Computed values

Task: estimate the AM05 result for a neutral vacancy on the W sublattice (site 2 of 2) in tungsten molybdenum silicide W3MoSi8 (P2/m, no. 10) (24 atoms per supercell).
Answer: density of states within about 0.4 eV of the Fermi level 0.121 states/eV per atom

Q: What does PET-MAD-S 1.6 (machine-learned potential) give for Sn incorporated on the Ge sublattice in SiGe (Iba2, no. 45) (substituted fraction x = 1/16)?
A: The substitution energy is 0.3 eV.

Q: What does DFT (PBEsol) give for the (001) facet of molybdenum gallium sulfide Mo4GaS8 (F-43m, no. 216) (14.5 Å slab)?
A: The work function is 5.0 eV.

Task: estimate the optB88-vdW result for the titanium platinum selenide TiPtSe4 (P-3m1, no. 164).
Answer: density of states within about 0.4 eV of the Fermi level 0.312 states/eV per atom

Q: What does rev-vdW-DF2 give for beta-Ga2O3?
A: The calculated smallest direct gap is 2.490 eV.
Experiment gives it a smallest direct gap of 4.9 eV (β, ARPES).

Task: estimate the MACE-MPA-0 (machine-learned potential) result for a neutral interstitial N atom in Mo2AlC MAX phase (P63/mmc, no. 194) (32-atom simulation cell, with respect to the elemental phases).
Answer: formation energy -1.4 eV

Q: What does RPBE give for Ta2TiVSi8 (Cm) (remark: doubtful: it includes the strain energy of another functional's geometry)?
A: The formation energy is -0.3 eV/atom.

Q: What does WC give for the cesium silver gallium fluoride Cs2AgGaF6 (Fm-3m, no. 225)?
A: The calculated band gap is 2.5 eV.

Task: estimate the PBE+D3 result for Sb incorporated on the Sn sublattice in AuCuSnBi intermetallic (P3m1, no. 156) (substituted fraction x = 1/9).
Answer: density of states within about 0.4 eV of the Fermi level 0.380 states/eV per atom

Task: estimate the TPSS result for Mg substituting for Na in nitratine (NaNO3) (R-3c) (1 in 8) (remark: doubtful: the cells may be in different spin or electronic states, so their differences needn't come from the stated change).
Answer: calculated widest gap near the Fermi level 3.250 eV and calculated gap between filled and empty levels 0.000 eV

Task: estimate the DFT (PBEsol) result for the (001) facet of palladium nickel silicide PdNiSi2 (P21/m, no. 11) (17.5 Å slab).
Answer: work function 4.7 eV

Task: estimate the r2SCAN meta-GGA result for Sn incorporated on the Ga sublattice in GaBP2 (R3m, no. 160) (substituted fraction x = 1/7).
Answer: calculated widest gap near the Fermi level 0.536 eV and calculated gap between filled and empty levels 0.000 eV

Task: estimate the B3LYP result for a neutral Pb-on-Sn antisite in PbSnO3 (Cmcm) (30-atom cell).
Answer: calculated widest gap near the Fermi level 3.170 eV and calculated gap between filled and empty levels 3.170 eV
In the lab, undoped PbSnO3 (Fd-3m) shows a band gap of 2.8 eV (powder, UV-vis diffuse reflectance).

Task: estimate the DFT (PBEsol) result for TaNbC2 (C2/m).
Answer: lowest optical phonon at the zone centre (negative if imaginary) 99.89 cm⁻¹

Task: estimate the DFT (PBE) result for the (110) facet of tin germanide SnGe (F-43m, no. 216) (10.8 Å film with H-terminated surfaces).
Answer: ionization potential 4.4 eV

Task: estimate the DFT (PBEsol) result for a neutral vacancy on the Ga sublattice (next to 1 Ga and 3 S) in a sheet of Ga2SeS (36 atoms per supercell) (remark: doubtful).
Answer: net spin moment of the cell 0.494 μB and largest spin moment on one atom 0.020 μB

Task: estimate the HSE06 hybrid DFT result for AlVO4 (P63mc).
Answer: calculated widest gap near the Fermi level 4.758 eV and calculated gap between filled and empty levels 4.758 eV

Task: estimate the r2SCAN meta-GGA result for the (010) surface of Zr2CSi (Pmc21) (10.1 Å film).
Answer: work function 3.8 eV

Q: What does DFT (PBEsol) give for 2H-AlN?
A: The shear modulus (Hill average) is 119.1 GPa, the Young's modulus (Hill average) is 298.2 GPa, the elastic constant C11 is 378.6 GPa, the elastic constant C12 is 136.3 GPa, the elastic constant C13 is 106.7 GPa and the elastic constant C33 is 353.4 GPa.
Experimentally, it has a shear modulus of 127 GPa (typical polycrystalline ceramic, density 3.23 g/cm3), a Young's modulus of 340 GPa, a C11 of 410 GPa (wurtzite, 300 K), a C12 of 149 GPa (wurtzite, 298 K), a C13 of 99 GPa (wurtzite, 298 K) and a C33 of 395 GPa (wurtzite).

Q: What does DFT (PBEsol) give for the (11-20) facet of GaAlPSb (P3m1, no. 156) (4.1 Å slab)?
A: The ionization potential is 5.5 eV.

Task: estimate the r2SCAN+D3(BJ)-ATM result for the hafnium zirconium titanium nitride HfZr2Ti3N6 (Cm, no. 8).
Answer: density of states within about 0.4 eV of the Fermi level 0.378 states/eV per atom

Q: What does PET-MAD-S 1.6 (machine-learned potential) give for the (110) facet of cubic CdTe (F-43m, no. 216) (13.8 Å slab)?
A: The surface energy is 0.3 J/m2.

Q: What does DFT (PBEsol) give for a neutral vacancy on the Nb sublattice in AlB2-type NbB2 (P6/mmm, no. 191) (24 atoms per supercell)?
A: The mean outward shift of the defect site's first shell of neighbours is -0.043 Å and the largest shift of a host atom is 0.044 Å.

Q: What does PET-OMat-S (machine-learned potential) give for the (10-10) facet of scandium indium nitride ScInN2 (R-3m, no. 166) (5.6 Å slab)?
A: The surface energy is 2.2 J/m2.